monoclinic As2PN5 (Cm) by optB88-vdW -> electron effective mass m* 0.33 m₀
Ga3AlIn2N6 (P31m) by DFT-PBEsol -> B0 170 GPa
tetragonal bismuth oxytelluride (I4/mmm), (101) face, 7.6 Å slab by DFT-PBEsol -> mean nearest-neighbor separation 2.349 Å, vertical distance between the film's topmost and bottommost nuclei 5.855 Å, shortest interatomic distance 2.157 Å
orthorhombic CaBi2 (Cmcm) by PET-MAD-S 1.6 (machine-learned potential) -> average volume per atom 31.3 Å^3/atom; vs experiment: volume = 30.82 Å³/atom (diffraction)
B20 manganese silicide (P2_13), (001) face, 6.7 Å slab by DFT-r2SCAN -> magnetic moment 1.11 μB/atom
HfTiSi2 (Pmn21) by DFT-r2SCAN -> mean density of states in a window of roughly ±0.4 eV centred on EF 0.318 states/eV per atom
hexagonal Co2PBr (P-6m2) by DFT (LDA) -> calculated bandgap energy 0.00 eV
Ta2CS2, sheet by rev-vdW-DF2 -> mean density of states in a window of roughly ±0.4 eV centred on EF 0.265 states/eV per atom
monoclinic BiSbSeTe2 (C2/m), 2D form, 2 ML by rev-vdW-DF2 -> calculated Eg^dir 0.486 eV
monoclinic SnGe2O6 (C2/c), (001) face, 7.9 Å slab by DFT-r2SCAN -> E_vac − E_VBM 7.47 eV
trigonal CoNiCu (P3m1) by DFT-PBE -> average volume per atom 11.2 Å^3/atom
monoclinic SrHfZn4Sb4 (P2/m) by RPBE -> mean density of states in a window of roughly ±0.4 eV centred on EF 0.364 states/eV per atom